Task: estimate the PET-OMat-S (machine-learned potential) result for Hf2Fe4SnC (P4/mmm).
Answer: cell volume per atom 13.1 Å^3/atom

Q: What does DFT (PBEsol) give for TaNb2VO10 (Pm) (biaxially strained by -1.5% in the (001) plane)?
A: The cell volume per atom is 13.1 Å^3/atom.

Task: estimate the CHGNet 0.3.0+D3(BJ) (machine-learned potential) result for lanthanum yttrium oxide (P3m1) (biaxially strained by -3.6% in the (11-20) plane).
Answer: cell volume per atom 14.5 Å^3/atom

Task: estimate the RPBE result for BaPbTi2O6 (Amm2).
Answer: cell volume per atom 14.0 Å^3/atom

Task: estimate the DFT-LDA result for Cd3SeTe2 (P3m1) (at 6 GPa).
Answer: cell volume per atom 28.3 Å^3/atom

Task: estimate the MACE-MPA-0 (machine-learned potential) result for In4YSc3N8 (P3m1).
Answer: cell volume per atom 15.7 Å^3/atom

Task: estimate the DFT-LDA result for gamma-TiCu (P4/nmm).
Answer: cell volume per atom 13.3 Å^3/atom
Experiment gives it a volume of 14.22 Å³/atom (diffraction).

Q: What does MACE-MPA-0 (machine-learned potential) give for Ru2PtNiGe4 (Pm) (-2% uniaxial strain along [100])?
A: The cell volume per atom is 15.3 Å^3/atom.

Q: What does r2SCAN meta-GGA give for manganese selenide (Cmc2_1)?
A: The cell volume per atom is 25.0 Å^3/atom.
In the lab, MnSe (P63mc) shows a volume of 24.70 Å³/atom (diffraction).

Q: What does DFT-LDA give for t-hafnia (at 12 GPa)?
A: The cell volume per atom is 10.0 Å^3/atom.
Experiment gives HfO2 (P21/c) at ambient pressure a volume of 11.53 Å³/atom (diffraction).

Q: What does DFT (PBEsol) give for cubic Sr2ZnMoO6 (biaxially strained by +2.25% in the (110) plane)?
A: The cell volume per atom is 12.7 Å^3/atom.
Experimentally, unstrained Sr2ZnMoO6 (I4/m) has a volume of 12.46 Å³/atom (diffraction).

Task: estimate the DFT (PBE) result for In2CO (R-3m) ([0001] axis strained uniaxially by -0.8%).
Answer: cell volume per atom 14.0 Å^3/atom

Q: What does PET-MAD-S 1.6 (machine-learned potential) give for PbGe4S5 (I4/mmm)?
A: The cell volume per atom is 22.2 Å^3/atom.

Task: estimate the r2SCAN meta-GGA result for ordered Ga0.5Al0.5Ru (Fm-3m).
Answer: cell volume per atom 13.4 Å^3/atom

Q: What does PET-OMAD-S (machine-learned potential) give for zirconium monoarsenide (Fm-3m) (biaxially strained by +0.5% in the (001) plane)?
A: The cell volume per atom is 19.9 Å^3/atom.
In experiments on unstrained ZrAs (P63/mmc), the volume is 20.16 Å³/atom (diffraction).

Task: estimate the DFT (PBE) result for B1 hafnium carbide.
Answer: cell volume per atom 12.5 Å^3/atom

Q: What does DFT (PBEsol) give for Sn2Pb3Ge5 (I-4m2)?
A: The cell volume per atom is 30.4 Å^3/atom.

Q: What does PBE+D4 give for chalcopyrite copper indium diselenide (I-42d) ([110] axis strained uniaxially by +0.8%)?
A: The cell volume per atom is 24.6 Å^3/atom.
Experimentally, unstrained CuInSe2 (I-42d) has a volume of 24.24 Å³/atom (diffraction).

Task: estimate the DFT (PBEsol) result for Bi2Se (I4_1/amd).
Answer: cell volume per atom 31.3 Å^3/atom

Task: estimate the DFT-LDA result for TiCu2Al (P4/mmm).
Answer: cell volume per atom 13.1 Å^3/atom
Measurements on TiCu2Al (Fm-3m) find a volume of 13.66 Å³/atom (diffraction).

Q: What does PET-OMat-S+D3(BJ) (machine-learned potential) give for BiSbS3 (R3m)?
A: The cell volume per atom is 24.7 Å^3/atom.

Task: estimate the PET-MAD-S 1.6 (machine-learned potential) result for Pb2MgF6 (P-3m1).
Answer: cell volume per atom 15.1 Å^3/atom

Q: What does GFN1-xTB (tight binding) give for Co3Ni2Si10 (C2/m) (biaxially strained by -2.4% in the (001) plane)?
A: The cell volume per atom is 14.0 Å^3/atom.

Q: What does SevenNet-0 (machine-learned potential) give for Hf2V (P-3m1) (biaxially strained by -2% in the (0001) plane) (remark: doubtful: it relaxed to a cell whose proportions differ from the given one's by over 8%)?
A: The cell volume per atom is 19.0 Å^3/atom.